Calculated properties

At the HISS level, Bi₂UO₆ (P-3m1, no. 164) (+2% biaxial strain in the (0001) plane) shows a calculated direct band gap of 3.772 eV and an orientationally averaged effective hole mass (harmonic average) of 1.462 m_e.
At the HISS level, C₃H₅AuFN (P2₁/m, no. 11) shows a calculated direct band gap of 5.271 eV and an orientationally averaged effective hole mass (harmonic average) of 1.871 m_e.
According to r²SCAN+rVV10, AgAlSe₂ (silver aluminium diselenide) (Pna2₁, no. 33) has a calculated direct band gap of 1.854 eV. In experiments on AgAlSe2 (I-42d), the band gap is 2.7 eV (powder, diffuse reflectance).
According to LDA, Sn₃In₃SrBa₂H₃ (R3, no. 146) has a calculated direct band gap of 0.242 eV.